Calculated properties

Q: What does r2SCAN meta-GGA give for a substitutional Sb impurity at the Te site (Sb_Te) (next to 3 Ba, 2 Ca and 1 Sr) in Ba2SrCaTe4 in P2/m (1 in every 16 substituted)?
A: The total spin magnetic moment of the cell is 1 μ_B.

Q: What does r2SCAN meta-GGA give for CoRuCu10 in Cm?
A: The isotropic Poisson ratio (VRH) is 0.359, the aggregate compressional wave velocity VP is 5.064 km s⁻¹, the transverse elastic wave velocity in the polycrystal is 2.374 km s⁻¹ and the ΘD (elastic) is 350.4 K.

Task: estimate the HISS result for CaMg2S3 (010) in Immm (13.5 Å thick film).
Answer: calculated Eg^dir 4.698 eV

Task: estimate the optPBE-vdW result for a substitutional As impurity at the Ge site (As_Ge) in Cu2Sb-type MnAlGe (1 in every 8 substituted) (remark: doubtful: it includes the strain energy of another functional's geometry).
Answer: substitution energy E_sub 0.14 eV

Task: estimate the mBEEF result for Na2MnSiO4 in Pc.
Answer: maximum site-projected spin moment 4.499 μ_B

Task: estimate the HSE06 hybrid DFT result for BaCrS2 (001) in P4/nmm (9.0 Å thick film) (remark: doubtful).
Answer: calculated energy band gap 0.92 eV

Q: What does GGA-PBEsol give for a substitutional B impurity at the S site (B_S) in Co2AgS4 in I41/amd (1 in every 16 substituted)?
A: The cell parameter a is 6.699 Å, the lattice parameter c is 9.666 Å, the mean dopant–neighbour distance over the 4 closest atoms is 2.058 Å and the change in average atomic volume is -1.763 %.

Q: What does r²SCAN+SOC give for HfZr5N5 (100) in C2/m (9.6 Å thick film)?
A: The E_vac − EF is 2.95 eV.

Q: What does GGA-PBEsol give for a substitutional Ge impurity at the Al site (Ge_Al) (next to 8 Al and 4 Ti) in Ti2AgAl5 in P4/mmm (1 in every 20 substituted)?
A: The DOS within ~0.4 eV of EF is 0.459 states/eV per atom.

Task: estimate the r2SCAN meta-GGA result for a substitutional Sn impurity at the Ta site (Sn_Ta) (site 3 of 4) in Ta4Nb2VC7 in R3m (doped with 8.33% tin).
Answer: cell parameter a 3.146 Å, lattice parameter c 53.66 Å, mean dopant–neighbour distance over the 6 closest atoms 2.257 Å and change in average atomic volume 0.864 %

Task: estimate the HSEsol result for a (0001) thin film of NbCo3 (ca. 14 Å thick).
Answer: calculated energy band gap 0.00 eV

Q: What does HISS give for an atomically thin sheet of PbMnBr4 in P2/m (thickness of 2 layers)?
A: The CBM depth below vacuum is 3.45 eV.

Q: What does TM give for a neutral C vacancy (site 2 of 3) in Hf4MoC5 in R-3m (30-atom cell, from the pure elements) (remark: doubtful: it includes the strain energy of another functional's geometry)?
A: The formation enthalpy is 1.62 eV.

Task: estimate the optB86b-vdW result for an atomically thin sheet of SnPt2S2Se4 in C2/m (thickness of 2 layers).
Answer: calculated energy band gap 1.04 eV

Task: estimate the DD-PBE0 result for Ir substituting for Sb in Y3SbO7 in Cmcm (1 in 4).
Answer: calculated E_LUMO − E_HOMO 2.625 eV, total spin magnetic moment of the cell 2 μ_B and maximum site-projected spin moment 1.114 μ_B

Q: What does SCAN+rVV10 give for Se substituting for P in GaBP2 in P-4m2 (1 in 16) (remark: doubtful: it includes the strain energy of another functional's geometry)?
A: The substitution energy E_sub is 1.30 eV.

Task: estimate the HSE06 hybrid DFT result for a substitutional Pb impurity at the Li site (Pb_Li) in Cs3Li3As2 in R-3m (1 in every 12 substituted) (remark: doubtful).
Answer: calculated widest gap in the density of states around EF 0.858 eV

Q: What does r²SCAN+D3(BJ)-ATM give for a substitutional Te impurity at the Cl site (Te_Cl) in KO2Cl in Cmcm (1 in every 8 substituted)?
A: The total spin magnetic moment of the cell is 1 μ_B.

Q: What does HSE06 hybrid DFT give for LuCuAs2 (100) in P4/nmm (3.8 Å thick film) (remark: doubtful)?
A: The CBM depth below vacuum is 4.38 eV.

Task: estimate the HSE06 hybrid DFT result for ZnSe in R3m.
Answer: cell parameter a 4.029 Å, lattice parameter c 39.56 Å, density 5.172 g/cm3, average distance from each atom to its closest neighbor 2.468 Å and shortest interatomic contact 2.467 Å
In experiments on ZnSe (cubic, F-43m), the density is 5.266 g/cm³ (300 K).

Task: estimate the GGA-PBEsol result for Br substituting for O (site 4 of 4) in SrGa4O7 in C2/c (1 in 14).
Answer: calculated widest gap in the density of states around EF 2.311 eV and calculated E_LUMO − E_HOMO 0.000 eV

Q: What does GGA-PBEsol give for a substitutional Ag impurity at the Ru site (Ag_Ru) in NbRu2Cu in P4/mmm (1 in every 16 substituted)?
A: The substitution energy E_sub is 0.43 eV.

Q: What does GGA-PBEsol give for TiNb2Mo3 (010) in Amm2 (11.4 Å thick film)?
A: The DOS within ~0.2 eV of EF is 1.077 states/eV per atom.

Task: estimate the PET-OMat-S (machine-learned potential) result for neutral H at an interstitial site (H_i) in Ca5Se4Te in I4/m (relative to the pure elements, supercell of 30 atoms).
Answer: formation enthalpy 1.46 eV

Task: estimate the HSE06 hybrid DFT result for a (101) thin film of V6Ga2C (~9 Å thick, indexed on the ordered crystal's axes, outermost V replaced by W) (remark: doubtful: this k-mesh is coarse for a metal).
Answer: E_vac − EF 4.29 eV

Task: estimate the GGA-PBEsol result for La9Co2NiBi3 in P-3m1.
Answer: V/N 29.2 Å3/atom

Q: What does GGA-PBEsol give for Sr2PdIn2 (010) in C2/m (8.8 Å thick film)?
A: The E_vac − EF is 3.17 eV.

Q: What does r²SCAN+rVV10 give for a neutral Fe vacancy in Sr2RuFeO6 in C2/m (40-atom cell, from the pure elements) (remark: doubtful: it includes the strain energy of another functional's geometry)?
A: The formation enthalpy is 6.01 eV.

Q: What does r2SCAN meta-GGA give for TaNb2Al9 (100) in C2/m (8.6 Å thick film)?
A: The calculated energy band gap is 0.00 eV.

Q: What does DFT-LDA give for a neutral In vacancy (V_In) (3-fold site) in In2S in R-3m (24-atom supercell, In-rich conditions) (remark: doubtful: it includes the strain energy of another functional's geometry)?
A: The formation enthalpy is 0.40 eV.

Q: What does r2SCAN meta-GGA give for the (100) surface of Ta5Co in C2/m (9.6 Å film)?
A: The net magnetic moment μ is 0.39 μB/atom.

Q: What does HSE06 hybrid DFT give for YBiO3 in R-3?
A: The calculated energy band gap is 4.00 eV.
Measurements on YBiO3 (defective fluorite-type cubic, Fm-3m) find a smallest direct gap of 3.6 eV (film, spectroscopic ellipsometry and optical transmission).